{"formula": "monoclinic Li1 Lu1 N4 Si2", "sg": "Pc, No. 7", "xc": "r2SCAN meta-GGA", "net magnetic moment [μB/atom]": 0.00}
{"formula": "KInSn2S6", "sg": "Cmcm", "xc": "r2SCAN+rVV10", "net magnetic moment [μB/atom]": 0.00}
{"formula": "orthorhombic P2 Re4 Sr1", "sg": "Cmmm, No. 65", "xc": "r2SCAN meta-GGA", "net magnetic moment [μB/atom]": 0.00}
{"formula": "orthorhombic C2 Ca2 Cu1 K2 O8", "sg": "Cmce, No. 64", "xc": "r2SCAN meta-GGA", "net magnetic moment [μB/atom]": 0.00}
{"formula": "monoclinic Hf1 Lu1 O6 Ta1", "sg": "Cc, No. 9", "xc": "r2SCAN meta-GGA", "net magnetic moment [μB/atom]": 0.00}
{"formula": "tetragonal cesium hydroxide", "sg": "P4mm, No. 99", "xc": "r2SCAN+rVV10", "net magnetic moment [μB/atom]": 0.00}
{"formula": "Pb2(SO4)F2", "sg": "C2/m", "xc": "r2SCAN+rVV10", "net magnetic moment [μB/atom]": 0.00}
{"formula": "triclinic Bi1 F7 Xe1", "sg": "P1, No. 1", "xc": "r2SCAN+D4", "net magnetic moment [μB/atom]": 0.00}
{"formula": "tetragonal mercury indium sulfide", "sg": "P4̄2c, No. 112", "xc": "r2SCAN meta-GGA", "net magnetic moment [μB/atom]": 0.00}
{"formula": "Heusler UPd₂In", "xc": "r2SCAN meta-GGA", "net magnetic moment [μB/atom]": 0.00}
{"formula": "MnSb2O6", "sg": "P-31m", "xc": "r2SCAN+rVV10", "net magnetic moment [μB/atom]": 0.00, "lab value": "saturation moment per atom = 0.5444 μB (powder, in a saturating field, 2.4 K, pulsed-field magnetisation up to 25 T)"}
{"formula": "rhombohedral Lu1 N2 Zr2", "sg": "R3̄m, No. 166", "xc": "r2SCAN meta-GGA", "net magnetic moment [μB/atom]": 0.07}